| formula | space group | observed | functional | volume [A^3/atom] |
|---|---|---|---|---|
| Be2BrCl3 | Cm | - | PET-OMAD-S+D3(BJ) (machine-learned potential) | 21.8 |
| ilmenite MgSnO₃ | - | - | PBE | 11.7 |
| W₂MoSi₆ | C2/m, no. 12 | - | PBEsol | 13.4 |
| CaRbF3 | Pm-3m | volume = 17.56 Å³/atom (diffraction) | PET-MAD-S 1.6+D3(BJ) (machine-learned potential) | 17.4 |